First-principles data

- BaCo2Bi2O (barium cobalt bismuth oxide) in #123, biaxially strained by -0.75% in the (001) plane: MACE-MPA-0 (machine-learned potential) energy relative to the unstrained cell 0.826 meV/atom, mean in-plane stress, positive in tension -0.714 GPa
- Mo2Se2TeS, two-dimensional structure: r²SCAN work function 5.16 eV
- Ga2Al3As5 (gallium aluminum arsenide) in #119, biaxially strained by +1.6% in the (001) plane: GGA-PBE (remark: doubtful) mean electronic relative permittivity 11.82, long-wavelength refractive index (mean over directions) 3.438
- Si2CGe in #156, biaxially strained by +3% in the (0001) plane: GFN1-xTB (tight binding) volume 18.4 Å³/atom
- hexagonal delafossite ScCuO2, at 3 GPa: LAK volume 12.9 Å³/atom [observed: ScCuO2 (P63/mmc) at ambient pressure: volume 12.74 Å³/atom (290 K, diffraction)]
- K3TaNb2O9 in P4mm, +3% shear strain between [110] and [001]: GGA-PBEsol (remark: doubtful: the cells may differ in a second way, such as a distortion that only some of them made, so their differences needn't come from the stated change) electron effective mass 0.53 m_e
- Mn3HgSTe3 in #156: PET-OMat-S (machine-learned potential) (remark: without LO-TO splitting) highest zone-center phonon 288 cm-1
- AuBiNb2O6 in Pmm2: GGA-PBEsol volume 13.0 Å³/atom
- osbornite (TiN), at 3 GPa: PET-OMat-S (machine-learned potential) (remark: without LO-TO splitting) highest zone-center phonon 498 cm-1
- Na-Mg-La-Bi compound NaMg4LaBi4 in #10: PET-OMat-S+D3(BJ) (machine-learned potential) volume 29.8 Å³/atom
- Sc2Bi2AsCl in #156: PBE+D3(BJ) theoretical band gap 0.00 eV
- tetragonal CsO2 in #139, (001)-plane biaxial strain: +2%, cell clamped out of plane: r²SCAN mean distance to the nearest neighbour 1.871 Å
- Hf3ZrS8 (hafnium zirconium sulfide) in #38: GGA-PBEsol formation energy -1.38 eV/atom
- MoGeC2 in #156, +3% strain applied along the [0001] axis: GGA-PBEsol lattice constant a 3.162 Å, lattice constant c 11.48 Å, density 6.438 g/cm³, mean distance to the nearest neighbour 1.992 Å, shortest distance from Mo to its first shell of neighbours 2.011 Å, longest distance from Mo to its first shell of neighbours 2.106 Å
- Ag-Cu-In compound AgCuIn2 in #25, at 8 GPa: r²SCAN density of states within about 0.2 eV of the Fermi level 0.247 states/eV per atom, mean Fermi velocity 9.983 10⁵ m/s
- CoCu in P-6m2, +1.6% biaxial strain in the (10-10) plane: CHGNet 0.3.0 (machine-learned potential) volume 11.6 Å³/atom
- HfPtS2Se2, two-dimensional structure: r²SCAN theoretical smallest direct gap 1.206 eV
- Sc3In3AlN7 (scandium indium aluminum nitride) in #8, biaxially strained by +1% in the (001) plane: mBJ hole mass (harmonic mean over directions) 0.880 m_e
- TiPbSe2Te2, two-dimensional structure: GGA-PBEsol density of states within about 0.2 eV of the Fermi level 0.505 states/eV per atom
- zinc-blende AlP: GGA-PBE formation energy -0.64 eV/atom [observed: formation enthalpy -166.5 kJ/mol (single crystal, 298 K)]
- AgAu3S2 (silver gold sulfide) in #12, same cell size and shape as KAu3S2: HSE06@PBE theoretical smallest direct gap 1.172 eV
- LiCdAsO4 in #82: PET-OMat-S (machine-learned potential) lowest optical phonon at the zone centre (negative if imaginary) 119.4 cm⁻¹
- HfZrO4 in R-3m: r²SCAN density 8.541 g/cm³, mean distance to the nearest neighbour 2.183 Å, lattice constant a 3.580 Å, lattice constant c 17.54 Å, mean distance from the Zr site to its 8 nearest neighbours 2.201 Å
- InY2AlN4 (indium yttrium aluminum nitride) in #156: GGA-PBEsol (remark: doubtful) mean electronic relative permittivity 6.965
- hcp Zn in P63/mmc, at 6 GPa: GGA-PBEsol volume 13.4 Å³/atom [observed: Zn (P63/mmc) at ambient pressure: volume 15.21 Å³/atom (diffraction)]
- In3NPAs in P3m1: GGA-PBEsol formation energy 0.04 eV/atom
- PbGeSb2TeSe4 in #8: PET-OMat-S (machine-learned potential) volume 30.3 Å³/atom
- Th-Pd compound ThPd in #62, biaxially strained by +0.5% in the (001) plane: SevenNet-0 (machine-learned potential) energy relative to the unstrained cell 0.210 meV/atom, mean in-plane stress, positive in tension 0.275 GPa
- Y2Ge2O5 in #164: rVV10 (remark: without LO-TO splitting) highest zone-center phonon 460 cm-1
- Ca2ZnO3 (calcium zinc oxide) in #187: optB86b-vdW hole mass (harmonic mean over directions) 1.920 m_e
- α-Ti in P63/mmc: GGA-PBE volume 17.4 Å³/atom [observed: volume 17.66 Å³/atom (diffraction)]
- TlYS2 (thallium yttrium sulfide) in #166: HSE theoretical band gap 2.13 eV